{"formula": "monoclinic MgGa4O7 (magnesium gallium oxide)", "sg": "C2/c", "xc": "GFN1-xTB (tight binding)", "mean atomic volume [A^3/atom]": 13.3}
{"formula": "Sb2S2Te", "sg": "R-3m", "xc": "HSE06+D3(BJ)", "conduction-band effective mass [mₑ]": 0.15}
{"formula": "orthorhombic TaAg3Se2Te2", "sg": "Cmm2", "xc": "r²SCAN", "conduction-band effective mass [mₑ]": 1.02}
{"formula": "tetragonal Co2HfGa intermetallic", "sg": "P4/mmm", "case": "(001) in-plane biaxial strain of +3%", "xc": "WC", "magnetic moment per atom [μ_B/atom]": 0.14, "measured": "unstrained Co2HfGa (L2_1, Fm-3m): saturation moment per atom = 0.135 μB"}
{"formula": "LaInTe2", "sg": "Amm2", "xc": "LDA", "mean atomic volume [A^3/atom]": 29.3}
{"formula": "cubic NbCoSi (niobium cobalt silicide)", "sg": "F-43m", "xc": "PET-OMat-S (machine-learned potential)", "wavenumber of the lowest-lying optical phonon at the Brillouin zone centre (negative if imaginary) [cm^-1]": 276.6, "lattice thermal conductivity at 300 K, averaged over x, y and z [W m⁻¹ K⁻¹]": 29.78, "isotopically pure lattice thermal conductivity κ_pure at 300 K, averaged over x, y and z [W m⁻¹ K⁻¹]": 29.96}
{"formula": "pyrite-type PbO2", "sg": "Pa-3", "xc": "r2SCAN+rVV10+SOC", "mean atomic volume [A^3/atom]": 12.7, "measured": "PbO2 (P42/mnm): volume = 13.88 Å³/atom (diffraction)"}
{"formula": "tetragonal Ca2ScAgO4 (calcium scandium silver oxide)", "sg": "P4/mmm", "xc": "MACE-MPA-0+D3(BJ) (machine-learned potential)", "mean atomic volume [A^3/atom]": 16.1}
{"formula": "Mg4SeO3", "sg": "Pm-3m", "xc": "DD-r2SCANH", "theoretical E_gap [eV]": 5.83}
{"formula": "CrMn2Ni", "sg": "P4/mmm", "xc": "optPBE-vdW", "remark": "doubtful", "mean atomic volume [A^3/atom]": 12.0}
{"formula": "monoclinic Hf2SiGe3N8", "sg": "C2/m", "xc": "TM", "theoretical E_gap [eV]": 0.25}
{"formula": "tetragonal Ca2Y4PtAu5 intermetallic", "sg": "I4/mmm", "xc": "GGA-PBEsol", "E_form [eV/atom]": -0.88}
{"formula": "orthorhombic Ca2SrMg intermetallic", "sg": "Cmmm", "xc": "optB86b-vdW", "DOS near EF (about ±0.4 eV) [states/eV per atom]": 1.125}
{"formula": "TaWV2S8", "sg": "P3m1", "xc": "LDA", "magnetic moment per atom [μ_B/atom]": 0.00}
{"formula": "tetragonal RbNaIn2Si2 (rubidium sodium indium silicide)", "sg": "P4mm", "xc": "GAM", "remark": "without LO-TO splitting", "highest Γ-point phonon frequency [cm^-1]": 272}
{"formula": "tetragonal BaAg2Ge2 (barium silver germanide)", "sg": "I4/mmm", "xc": "HSE", "DOS near EF (about ±0.2 eV) [states/eV per atom]": 0.321}